First-principles data

[MACE-MPA-0+D3(BJ) (machine-learned potential)] SeO2 (P42/mbc), -2% biaxial strain in the (001) plane: volume = 14 Å³/atom [expt.: unstrained SeO2 (P42/mbc): volume = 14.58 Å³/atom (139 K, diffraction)]
[MACE-MPA-0 (machine-learned potential)] Ta5W3N8 (C2/m, monoclinic): volume = 11 Å³/atom
[r2SCAN] cubic CeO2, +1% biaxial strain in the (001) plane: volume = 14 Å³/atom [expt.: unstrained CeO2 (Fm-3m): volume = 13.19 Å³/atom (295 K, diffraction)]
[mBEEF] PdCu3 (P63/mmc, hexagonal): volume = 12 Å³/atom [expt.: PdCu3 (P4/mmm): volume = 12.50 Å³/atom (diffraction)]
[MACE-MPA-0 (machine-learned potential)] Rb2Li2MgZnSe4 (C222, orthorhombic): volume = 26 Å³/atom
[HSE06] cubic TiO2 (Fm-3m, cubic): volume = 9 Å³/atom [expt.: TiO2 (P42/mnm): volume = 10.40 Å³/atom (diffraction)]
[PBEsol] Au4BC (P4/mmm, tetragonal): volume = 15 Å³/atom
[LAK] wurtzite MgTe, -3% uniaxial strain along [11-20]: volume = 34 Å³/atom [expt.: unstrained MgTe (P63mc): volume = 33.00 Å³/atom (diffraction)]
[PET-OMat-S (machine-learned potential)] Co2AlSi2 (P-3m1, trigonal): volume = 12 Å³/atom
[optB86b-vdW] TeSe2 (C2/m), +2% uniaxial strain along [001] (remark: doubtful: it relaxed to a cell whose proportions differ from the given one's by over 8%): volume = 27 Å³/atom
[N12] Cd3HgS2Te2 (P3m1, trigonal), +2% uniaxial strain along [0001]: volume = 30 Å³/atom
[PET-MAD-S 1.6 (machine-learned potential)] Zr2TiN (Immm): volume = 17 Å³/atom